Simulation summary

optB88-vdW predicts that Si3P4 (P63/m) (at 3 GPa) has a cell volume per atom of 21.6 A^3/atom. PBEsol gives Al4As3Sb (Amm2) (remark: doubtful) a cell volume per atom of 24.5 A^3/atom. MACE-MPA-0 (machine-learned potential) predicts that GeBiSbTe4 (R3m) (-2% biaxial strain in the (0001) plane) has a cell volume per atom of 30.8 A^3/atom. PBE+D3(BJ) predicts that TlGaSe2 (P-6m2) has a cell volume per atom of 27.6 A^3/atom. In the lab, TlGaSe2 (I4/mcm) shows a volume of 26.01 Å³/atom (diffraction).